BaCaCuN [Cmcm]; r²SCAN+D3(BJ)-ATM; volume 23.0 Å³ per atom
Ba₂RhPdGa [P4/nmm]; r²SCAN+SOC (remark: doubtful: it includes the strain energy of another functional's geometry); formation energy -0.59 eV per atom
NbIr₃ [Pm3̄m], Al atom occupying a Nb lattice site (Al_Nb), on 1 of 8 sublattice sites; PBEsol; density of states within about 0.4 eV of the Fermi level 0.497 states/eV per atom
geikielite (MgTiO3) [R-3], Na substituting for Mg, 1 in 8; r2SCAN; lattice constant a 5.073 Å; lattice constant c 14.00 Å; mean distance from the doped site to its 6 nearest neighbours 2.265 Å; change in volume per atom 1.613 %
SrMgPd₂Ga [I4̄m2]; r²SCAN+SOC; density of states within about 0.4 eV of the Fermi level 0.437 states/eV per atom
ilmenite-type ZnTiO3 [R-3]; vdW-DF-cx; calculated widest gap near the Fermi level 3.153 eV; calculated gap between filled and empty levels 3.153 eV [measured: band gap = 3.1 eV]
Ga2Te5 [Cmc21], sheet, 1 layer; MVS; calculated band gap 1.52 eV [measured: Ga2Te5 (I4/m): smallest direct gap = 1.36 eV (film, optical absorption corrected for scattering)]
MgMnSn [P4/nmm], Ca atom occupying a Mg lattice site (Ca_Mg), on 1 of 8 sublattice sites; LDA (remark: doubtful: it includes the strain energy of another functional's geometry); substitution energy -0.64 eV
LaRuIrGa₂ [I4̄m2], (100) surface plane, film 8.7 angstroms in thickness; vdW-DF-cx; work function 3.95 eV
TaNb₂Ge₂ [P4/mbm]; PET-OMAD-S (machine-learned potential); volume 16.3 Å³ per atom
ordered Rb₀.₂Na₀.₈I [C2/m]; PET-OMAD-S (machine-learned potential); bulk modulus 14 GPa
Ti2ZnN [Cmcm], (001) surface, 4.1 Å film; rVV10 (remark: doubtful: it includes the strain energy of another functional's geometry); surface energy 1.74 J/m²
Sc₄VRu₅ [P4/mmm], neutral vacant Ru site (Va_Ru) (site 1 of 3), 40-atom cell, μi = μi(pure element); r2SCAN; formation energy 0.99 eV
BaAg2SiS2Te2 [C2], (100) surface, 7.1 Å film; HSE06; calculated smallest direct gap 2.746 eV
D019 Mn3Ga [P63/mmc]; HSE06 (remark: not the ground state); density of states within about 0.4 eV of the Fermi level 0.460 states/eV per atom; spin polarisation near the Fermi level -47.12 %; largest spin moment on one atom 4.361 μB [measured: ordered moment = 2.4 μB (D0_19, for Mn)]
ordered In₀.₈₇₅Ga₀.₁₂₅Te [C2], neutral native Ga interstitial (Gaᵢ), calculated in a cell of 32 atoms; HSE06; calculated gap between filled and empty levels 0.000 eV
Sc₄AgZn₂In [R3̄m], Sn atom occupying a Zn lattice site (Sn_Zn), on 1 of 8 sublattice sites; M06-SX; density of states within about 0.4 eV of the Fermi level 0.436 states/eV per atom
VO₂ [Imma]; PBEsol; net spin moment of the cell 7.908 μB; largest spin moment on one atom 0.862 μB
ordered Zr₀.₈₇₅Ti₀.₁₂₅N [P4/mmm], Hf atom occupying a Zr lattice site (Hf_Zr) (site 2 of 3), on 1 of 14 sublattice sites; r²SCAN+rVV10; density of states within about 0.4 eV of the Fermi level 0.331 states/eV per atom
Ca₂Ir₃PdGe₄ [P4̄m2], neutral interstitial O atom (Oᵢ), calculated in a cell of 30 atoms; r2SCAN; density of states within about 0.4 eV of the Fermi level 0.441 states/eV per atom
Y₂NiGe₃ [P6/mmm], Fe atom occupying a Ni lattice site (Fe_Ni), on 1 of 4 sublattice sites; SCAN+rVV10; density of states within about 0.4 eV of the Fermi level 0.385 states/eV per atom; spin polarisation near the Fermi level -9.43 %; largest spin moment on one atom 2.130 μB
Cs₅AuAs₂ [R3̄m], Zn atom occupying an Au lattice site (Zn_Au), on 1 of 4 sublattice sites; r²SCAN+rVV10 (remark: doubtful); substitution energy 1.04 eV
ordered W₀.₂₅Mo₀.₇₅Se₁.₇₅Te₀.₂₅ [P3m1]; HSE06+D3(BJ); calculated widest gap near the Fermi level 0.885 eV; calculated gap between filled and empty levels 0.885 eV
Mg3Pd2Ag3 [P-62m]; PBEsol; bulk modulus 90 GPa